## CoCuSn8 (C222)
GGA-PBEsol results
density: 7.955 g cm⁻³
mean nearest-neighbour distance: 2.674 angstrom
cell parameter a: 6.298 angstrom
lattice parameter b: 11.40 angstrom
c-axis length: 6.232 angstrom
average distance from the Cu site to its 8 nearest neighbors: 2.762 angstrom

## Sc2GaN3 (I4/mmm)
GGA-PBEsol results
formation energy per atom: -1.4 eV per atom

## ordered Sn0.5Ge0.5O2 (No. 65), ε_[100] = +0.8%, uniaxial
rigid-ion Morse (force field) results
E_strain: 0.785 meV atom⁻¹
uniaxial stress σ (positive in tension): 2.942 GPa

## ordered In0.5Ga0.5Se0.5Te0.5 (No. 160), +0.5% (0001) biaxial strain
PBE+D4 results
remark: without LO-TO splitting
highest optical phonon frequency at Γ: 256 1/cm

## CaMgFeH6 (No. 216), +1.5% (110) biaxial strain
HSEsol results
theoretical lowest direct bandgap: 3.882 eV

## MgSnN2 (No. 160), at the lattice parameters of MgGeN2
HSEsol results
theoretical band gap: 1.3 eV
expt.: unstrained MgSnN2 (alloy, Fm-3m): band gap 2.3 eV

## 1T-TiSe2 (P-3m1), -2.4% biaxial strain in the (0001) plane
LDA+SOC results
average DOS within approximately ±0.2 eV of the Fermi level: 0.345 states/eV per atom
mean magnitude of the group velocity on the Fermi surface: 4.617 10⁵ m/s

## hexagonal GaP
LDA results
density: 4.258 g cm⁻³
mean nearest-neighbour distance: 2.334 angstrom
cell parameter a: 3.803 angstrom
c-axis length: 6.271 angstrom
average distance from the Ga site to its 4 nearest neighbors: 2.336 angstrom
expt.: GaP (P63mc): a = 3.839, c = 6.34 Å (nanostructure, powder X-ray diffraction); GaP (cubic -43m, F-43m): density 4130 kg/m³, or 4.13 g/cm³

## Ni2Co5Pt3 (No. 156)
EAM (force field) results
mean atomic volume: 12 Å³ per atom

## ordered Hf0.5Ti0.5O2 (No. 30), -2.4% (001) biaxial strain
LAK results
remark: doubtful
directionally averaged hole effective mass (harmonic mean): 1.387 m_e

## CrTi3HfN5 (No. 107)
HSE06 results
theoretical band gap: 0.0 eV

## Ge5Si7 (P3m1)
GFN1-xTB (tight binding) results
VRH shear modulus G: 39.43 GPa
Hill-averaged Young's modulus: 101.2 GPa
elastic modulus C11: 138.2 GPa
elastic modulus C12: 52.61 GPa
elastic modulus C13: 40.38 GPa

## Cs2CaZnBr6 (Fm-3m)
HSE06@PBE results
theoretical lowest direct bandgap: 3.656 eV

## Au2In (No. 38)
PBE+D3(BJ) results
remark: doubtful: it includes the strain energy of another functional's geometry
formation energy per atom: -0.1 eV per atom

## In2GaSb3 (No. 119)
GGA-PBE results
remark: doubtful
elastic modulus C44: 26.88 GPa
Poisson's ratio (Voigt–Reuss–Hill average): 0.277
Vickers hardness (empirical model): 3.086 GPa
longitudinal acoustic velocity (polycrystalline average): 3.514 km s⁻¹
shear sound speed (polycrystalline): 1.952 km s⁻¹
elastic Debye temperature θD: 199.2 K

## BiSbTe3, sheet, +1.6% biaxial strain in its plane
LDA results
conduction band minimum below the vacuum level: 4.8 eV

## ordered TlTa0.5Nb0.5O3 (No. 123), ε_[110] = +3%, uniaxial
MACE-MPA-0+D3(BJ) (machine-learned potential) results
mean atomic volume: 14 Å³ per atom

## HgI2, 2D slab
r²SCAN results
theoretical lowest direct bandgap: 1.964 eV

## WMoS3Se (P3m1), +3% uniaxial strain along [1-100]
rev-vdW-DF2 results
theoretical lowest direct bandgap: 1.265 eV

## CdHg2Te3 (No. 5)
GGA-PBEsol results
mean atomic volume: 30 Å³ per atom

## K2PbSnO3 (No. 5)
GGA-PBEsol results
electron effective mass: 0.53 m_e

## hcp Ag (No. 194)
GGA-PBE results
remark: without LO-TO splitting
highest optical phonon frequency at Γ: 157 1/cm

## B1 LaAs, -1.2% (001) biaxial strain
GGA-PBEsol results
remark: doubtful
average DOS within approximately ±0.2 eV of the Fermi level: 0.109 states/eV per atom

## Li2SbNbO6 (R-3)
HSE06@PBE results
theoretical band gap: 4.7 eV

## MgZnO2 (Cm), Cm order with 50% unlike pairs
LDA results
remark: doubtful: it includes the strain energy of another functional's geometry
formation energy per atom: -2.3 eV per atom

## LiBiZr2S6 (No. 25)
GGA-PBEsol results
mean atomic volume: 25 Å³ per atom

## Ag2CoF5 (No. 15)
PBE+U results
magnetization M: 0.0 μB per atom

## GaTe (Pm-3m)
PW91 results
mean magnitude of the group velocity on the Fermi surface: 8.498 10⁵ m/s

## PdRuCo8 (P2/m), -1% biaxial strain in the (010) plane
r²SCAN results
average DOS within approximately ±0.2 eV of the Fermi level: 0.805 states/eV per atom
spin polarisation near the Fermi level: -54.30 %
maximum spin magnetic moment on a single atom: 2.021 μ_B

## Sr2RuNbO6 (No. 123)
PBEsol+U results
average DOS within approximately ±0.2 eV of the Fermi level: 0.280 states/eV per atom
spin polarisation near the Fermi level: -4.72 %
maximum spin magnetic moment on a single atom: 0.547 μ_B

## ordered In0.25Al0.75 (No. 65)
WC results
shear sound speed (polycrystalline): 1.891 km s⁻¹
elastic Debye temperature θD: 239.2 K

## ordered LiAgSnSb1.5As0.5 (No. 42)
GGA-PBE results
mean atomic volume: 27 Å³ per atom